[DFT-r2SCAN] Au1 F6 Sr1 [P-1]: electron mass 6° off the [011] direction = 16 m₀, electron mass 11° off the [01−1] direction = 36 m₀, me* at 6° from the (100) plane normal = 39 m₀
[r²SCAN+rVV10] Na2 Sn1 Te4 U1 [P2/m]: formation enthalpy = -0.90 eV atom⁻¹
[DFT-r2SCAN] Au1 Pd4 Sn1 [C2/m]: unscreened Drude plasma energy = 5.84 eV, lowest unscreened intraband plasma energy over electric-field directions = 5.10 eV, −ε1/ε2 at 633 nm = 0.55, total solar absorptance of an opaque surface = 34 %, visible light transmittance of a 10 nm film = 30 %, width of the photon-energy range with hyperbolic dispersion = 0.00 eV
[DFT-r2SCAN] Al2 Cr1 Hf6 [P-62m]: mean net atomic charge of Hf from Bader analysis = 0.73 e, mean net atomic charge of Cr from Bader analysis = -1.65 e, mean net atomic charge of Al from Bader analysis = -1.36 e
[DFT-r2SCAN] Rh3 Sn1 [I4/mmm]: mean net atomic charge of Rh from Bader analysis = -0.28 e, mean net atomic charge of Sn from Bader analysis = 0.84 e
[r²SCAN+rVV10] F12 H6 Tc1 [R-3]: energy offset ΔE to the next same-spin valence band = 2.37 eV, energy offset to the valence-band maximum of the other spin channel = 2.40 eV
[DFT-r2SCAN] europium(III) tungstate (Eu2W3O12) [C2/c]: dNN(W–O) = 1.75 Å, dNN(Eu–O) = 2.36 Å
[DFT-HSE06] C6H4N4O3Zn [P2_1/c]: computed Eg^dir = 4.30 eV, computed energy gap including spin-orbit interaction = 4.22 eV
[DFT-r2SCAN] Au3 Ga4 Ge1 Sr2 [P-4m2]: imaginary part of the interband dielectric function at 0.5 eV = 76, imaginary part of the interband dielectric function at 0.75 eV = 65, imaginary part of the interband dielectric function at 1 eV = 38, imaginary part of the interband dielectric function at 1.25 eV = 34, imaginary part of the interband dielectric function at 1.5 eV = 25, imaginary part of the interband dielectric function at 2 eV = 16
[r²SCAN+U] F6 In2 Mg1 V1 [Fm-3m]: net magnetization = 0.30 μ_B/atom
[DFT-HSE06] CuIn2AsTe2 [I-4m2]: computed Eg^dir = 0.63 eV, computed energy gap including spin-orbit interaction = 0.42 eV, computed minimum direct band gap with spin-orbit coupling = 0.42 eV
[DFT-r2SCAN] Fe2 In1 Pd8 [C2/m]: plasma energy ħω_p = 4.23 eV, Fermi velocity vF (rms) = 4.41 ×10⁵ m/s, bulk resistivity × electron mean free path = 15.5 ×10⁻¹⁶ Ω m², minimum unscreened plasma frequency = 3.77 eV, maximum plasma frequency = 4.53 eV, product of resistivity and electron mean free path along the most favourable axis = 14.8 ×10⁻¹⁶ Ω m²
[DFT-r2SCAN] Mg2Hf4Zr [Cmmm]: computed bandgap = 0.00 eV
[r²SCAN+rVV10] Ba1 Bi1 H1 Mg1 [P3m1]: formation enthalpy = -0.81 eV atom⁻¹
[DFT-r2SCAN] Ni8In2Se [P4/mmm]: volume per atom = 12.8 A^3/atom
[r²SCAN+rVV10] ordered LaSe0.25S0.75 [Pm-3m]: density of electronic states at εF = 0.58 per eV per atom
[DFT-r2SCAN] TaNb3In2C2 [P3m1]: density of electronic states at εF = 0.41 per eV per atom
[DFT-r2SCAN] Ag1 Cu3 Hf2 [P4mm]: maximum ρλ over the transport axes = 39.6 ×10⁻¹⁶ Ω m², transport spin polarisation = -6 %
[DFT-r2SCAN] Y3PtAu2In3 [P-62m]: occupation n_4d per Y atom = 2.1, occupied Y 4d band centre relative to EF = -2.43 eV, occupation n_5d per Pt atom = 9.0, occupied Pt 5d band centre relative to EF = -3.47 eV, occupation n_5d per Au atom = 9.5, occupied Au 5d band centre relative to EF = -5.12 eV
[DFT-HSE06] Ba3 O1 Si1 [Imma]: computed Eg^dir = 0.33 eV, computed energy gap including spin-orbit interaction = 0.34 eV, computed minimum direct band gap with spin-orbit coupling = 0.34 eV [expt.: Ba3 O1 Si1 (orthorhombic inverse perovskite, Pnma): band gap = 0.62 eV (ceramic, 300 K, diffuse reflectance)]
[DFT-r2SCAN] Co1 Mn1 Nb1 [Imma]: C44 = 134 GPa, C55 = 118 GPa, C66 = 74.2 GPa
[DFT-r2SCAN] Al2 Cu1 Fe1 [P4/mmm]: imaginary part of the interband dielectric function at 3 eV = 18, imaginary part of the interband dielectric function at 5 eV = 9.8
[DFT-r2SCAN] Al1 Ba1 Zn11 [C2/m]: dNN(Zn–Zn) = 2.58 Å, dNN(Zn–Al) = 2.60 Å, dNN(Ba–Zn) = 3.28 Å
[DFT-r2SCAN] Sc2Pd2Sn [P4/mbm]: C11 = 168 GPa, C12 = 87.5 GPa, C13 = 92.4 GPa, C33 = 135 GPa, C44 = 41.2 GPa, C66 = 34.9 GPa
[r²SCAN shifted to the HSE06 gap] As1 Fe1 Se1 [P2_1]: refractive index n (λ → ∞) = 4.07, optical permittivity ε_opt = 16.6, optical constant n at 589 nm = 5.03, long-wavelength Δn = 0.125, birefringence Δn at 589 nm = 0.759, optical absorption edge at 1 μm⁻¹ (direct transitions only) = 1.74 eV
[r²SCAN+rVV10] Ag2 Cl8 Rb1 Te1 [P-1]: electron mass 12° off the [1−1−1] direction = 1.4 m₀, electron mass 20° off the [01−1] direction = 8.2 m₀
[DFT-r2SCAN] B3 Mo1 Sc1 [Cmcm]: imaginary part of the interband dielectric function at 3 eV = 13, imaginary part of the interband dielectric function at 5 eV = 11
[DFT-r2SCAN] In2 Pd6 Te1 [P-62m]: compression modulus = 128 GPa
[DFT-r2SCAN] Ge1 Sc6 Te5 [C2/m]: occupation n_5s per Te atom = 1.7, occupied Te 5s band centre relative to EF = -12.63 eV, occupation n_5p per Te atom = 4.7, occupied Te 5p band centre relative to EF = -4.28 eV
[DFT-r2SCAN] Ti4SnGeC2 [P-6m2]: compression modulus = 156 GPa
[DFT-r2SCAN] Al1 Ge2 Pd8 [Immm]: maximum ρλ over the transport axes = 17.8 ×10⁻¹⁶ Ω m²
[DFT-r2SCAN] Co1 Fe2 N1 Ni1 [P4/mmm]: C_abs/V of a small sphere in water (400–700 nm) = 16 μm²/μm³, C_abs/V of a small sphere in water (700–1350 nm) = 5.8 μm²/μm³